DFT results

formula; space group; experiment; theory; mean atomic volume [Å^3/atom]
VBr2; Pnnm; -; r2SCAN+U; 26
Mo2MnO7; Pnnm; -; r2SCAN+U; 20
Ag4ZrS4; P-43m; -; HSEsol; 20
BeMo4B3; I4/mcm; -; PBE; 11
FeSr2O3Cl; P4/nmm; volume 15.72 Å³/atom (diffraction); r2SCAN; 16
SnCdNa2Se4; I-4; -; r2SCAN+rVV10; 30
RbLaI2Br2; R-3m; -; r2SCAN; 42
LuLiRb2F6; Fm-3m; -; PBE; 16
ordered AgI0.8Br0.2; Immm; -; r2SCAN+rVV10; 27
Ni2W5Ta2; I4/mmm; -; r2SCAN; 15
BiAgI4; P2/m; -; HSE06; 43
BiYO2I2; P4mm; -; r2SCAN+rVV10; 24
MgBa2Sb2; Pmmn; -; r2SCAN; 39
TaLaO4; P2/c; TaLaO4 (Cmc21): volume 13.72 Å³/atom (diffraction); r2SCAN; 14
AuPb2I7; P-1; -; r2SCAN+rVV10; 38
V2LuRbO7; R3; -; r2SCAN; 18
CuNi3Ti4; Pmm2; -; r2SCAN; 14
KAg(NO3)2; R-3; KAg(NO3)2 (P21/c): volume 14.08 Å³/atom (diffraction); r2SCAN+rVV10; 14
LiAgCl2; P63mc; -; r2SCAN+rVV10; 19
Cs2Al2O9P2; P-1; -; r2SCAN; 17
NbAl4; I4/m; -; r2SCAN; 16
TlLi3I4; I-42m; -; PBE; 39
LuLiOF2; P2_1/c; -; r2SCAN; 12
Mn2TeSe; R-3m; -; r2SCAN; 22
MoAg2KF6; Fm-3m; -; r2SCAN+U; 17
NaBa2O; Cmme; -; r2SCAN; 45
Cs2TiAl2As4; P42/mcm; -; r2SCAN+rVV10; 29
BaSO4; I41/amd; BaSO4 (Pnma): volume 14.45 Å³/atom (diffraction); HSE06; 15
TlLiF4; I4_1/a; -; optB86b-vdW; 12
Ti3O5; C2/m; volume 10.93 Å³/atom (diffraction); PBE; 11
FeTiB2O6; P-3; -; r2SCAN+U; 11
AuLu; Cmcm; AuLu (Pm-3m): volume 21.35 Å³/atom (diffraction); PBE; 23